Calculated properties

Formula & Space group & expt. & Method & Result \\
\hline
monoclinic ScAgSrTeO6 & Pc & - & r²SCAN & volume 12.5 A^3/atom \\
calcite-type ScBO3 & R-3c & bulk modulus 166 GPa (synchrotron powder XRD in a diamond anvil cell at room temperature) & PBEsol & bulk modulus B0 172 GPa \\